Simulation summary

VMoO5 [P4/n, No. 85]
functional: DFT (LDA)
density of states within about 0.4 eV of the Fermi level: 0.233 states/eV per atom
spin polarisation near the Fermi level: 24.86 %
largest spin moment on one atom: 0.603 μB
measured: ordered moment = 0.41 μB (for V, 2 K, neutron powder diffraction)

Cd2Bi2O7 [C2/m, No. 12]
functional: PW91
remark: doubtful
density of states within about 0.4 eV of the Fermi level: 0.087 states/eV per atom